First-principles data

1. KGaH₄ (F4̄3m): DFT (r2SCAN) (remark: without LO-TO splitting) highest-frequency Γ mode without LO–TO splitting 1885 cm^-1
2. BaTiAs₂O₈ (P3̄m1): DFT (r2SCAN) (remark: without LO-TO splitting) highest-frequency Γ mode without LO–TO splitting 1003 cm^-1
3. Co2SiGe2 (P-3m1): hybrid DFT (HSE06) (remark: without LO-TO splitting) highest-frequency Γ mode without LO–TO splitting 322 cm^-1
4. TiAl₇ (Fm3̄m): DFT-PBEsol (remark: without LO-TO splitting) highest-frequency Γ mode without LO–TO splitting 341 cm^-1
5. monoclinic Ga₂O₃, +2% uniaxial strain along [010]: DFT-PBEsol (remark: without LO-TO splitting) highest-frequency Γ mode without LO–TO splitting 729 cm^-1 [lab value: unstrained Ga2O3 (monoclinic beta, C2/m): highest zone-centre phonon = 766.9 cm⁻¹ (single crystal, 293 K, polarized micro-Raman)]
6. AgTi₄ (I4/mmm): HISS (remark: without LO-TO splitting) highest-frequency Γ mode without LO–TO splitting 278 cm^-1
7. MgLuCuP₂ (P3m1): DFT-PBEsol (remark: without LO-TO splitting) highest-frequency Γ mode without LO–TO splitting 371 cm^-1
8. Ca₃Sc₄O₉ (R3): rigid-ion Morse (force field) (remark: without LO-TO splitting) highest-frequency Γ mode without LO–TO splitting 796 cm^-1
9. Cu₂MoBr₆ (R3̄), +2.4% biaxial strain in the (0001) plane: rVV10 (remark: without LO-TO splitting) highest-frequency Γ mode without LO–TO splitting 208 cm^-1
10. Na₂AuH₅ (I4mm): PBEsol+D3 (remark: without LO-TO splitting) highest-frequency Γ mode without LO–TO splitting 2001 cm^-1
11. Ca3WO6 (P21/c), +1.2% biaxial strain in the (100) plane: hybrid DFT (HSE06) (remark: without LO-TO splitting) highest-frequency Γ mode without LO–TO splitting 820 cm^-1 [lab value: unstrained Ca3WO6 (P21/c): highest zone-centre phonon = 811 cm⁻¹ (powder, Raman)]
12. In₃Ga₂AlP₆ (P4̄m2): DFT-PBEsol (remark: without LO-TO splitting) highest-frequency Γ mode without LO–TO splitting 428 cm^-1
13. BaSrCo2Ga2Sn4 (Amm2), on the lattice of BaSrPt2Ga2Sn4: DFT-PBEsol (remark: without LO-TO splitting) highest-frequency Γ mode without LO–TO splitting 237 cm^-1
14. zinc-blende CuO: DFT (LDA) (remark: without LO-TO splitting) highest-frequency Γ mode without LO–TO splitting 384 cm^-1 [lab value: CuO (monoclinic (tenorite), C2/c): highest zone-centre phonon = 625 cm⁻¹ (powder, 300 K, Raman spectroscopy)]
15. Cu₄MnSe₄ (I4̄2m), at 16 GPa: DFT-PBEsol (remark: without LO-TO splitting) highest-frequency Γ mode without LO–TO splitting 325 cm^-1
16. Cd₆STe₅ (C222): Stillinger-Weber (force field) (remark: without LO-TO splitting) highest-frequency Γ mode without LO–TO splitting 331 cm^-1